At the LAK level, InAuMg2 [Pmm2, orthorhombic] shows a D(E) averaged from about 0.2 eV below to about 0.2 eV above E_F of 0.296 states/eV per atom and an avg. Fermi velocity v_F of 10.62 10⁵ m/s.
According to revPBE, VZr2 [P-6m2, hexagonal] (lattice parameters set to Ti2V values) has a D(E) averaged from about 0.2 eV below to about 0.2 eV above E_F of 1.085 states/eV per atom and an avg. Fermi velocity v_F of 3.101 10⁵ m/s.
At the PBEsol level, AuCl [I41/amd] (remark: without LO-TO splitting) shows a highest phonon wavenumber at q = 0 (without LO–TO splitting) of 329 cm^-1.
According to EAM (force field), PtCo2Ni [P4/mmm] has an atomic volume of 11.7 Å^3/atom.
According to MACE-MPA-0 (machine-learned potential), Al2B3N2P3 [Cm, monoclinic] (ε_[010] = -1.5%, uniaxial) has an energy relative to the unstrained structure of 1.170 meV per atom and a σ_uniaxial (tensile > 0) of -1.997 GPa.
According to PBE, Ga2PCl [R-3m, rhombohedral] has a density ρ of 4.128 g/cm^3, a mean nearest-neighbour distance of 2.659 angstrom, a cell parameter a of 3.846 angstrom, a c-axis length of 19.40 angstrom and an average distance from the Ga site to its 3 nearest neighbors of 2.556 angstrom.
At the SevenNet-l3i5+D3(BJ) (machine-learned potential) level, BiSbO4 [Cmmm, orthorhombic] (under an applied pressure of 4 GPa) shows an atomic volume of 13.9 Å^3/atom. When BiSbO4 (C2/c) at ambient pressure is measured, the volume is 12.86 Å³/atom (293 K, diffraction).
According to PBE+D3, cubic K2SiF6 (ε_[001] = +1.6%, uniaxial) has an atomic volume of 15.1 Å^3/atom. In experiments on unstrained K2SiF6 (Fm-3m), the volume is 14.47 Å³/atom (diffraction).
According to PBE, rutile MgF2 ((001) in-plane biaxial strain of -1.6%) (remark: without LO-TO splitting) has a highest phonon wavenumber at q = 0 (without LO–TO splitting) of 513 cm^-1. Experiment gives unstrained MgF2 (rutile, P42/mnm) a highest zone-centre phonon of 511.2 cm⁻¹ (single crystal, 300 K, Raman spectroscopy).
At the HSEsol level, InB3P4 [P-43m, cubic] shows a calculated direct gap E_g,dir of 0.502 eV.
According to optB88-vdW, ordered Hf0.5Ti0.5GeO4 [Pmm2, orthorhombic] (ε_[010] = +2%, uniaxial) has a calculated direct gap E_g,dir of 2.001 eV.
According to PBE, ErVO4 [I-4m2] has a formation energy of -2.62 eV per atom.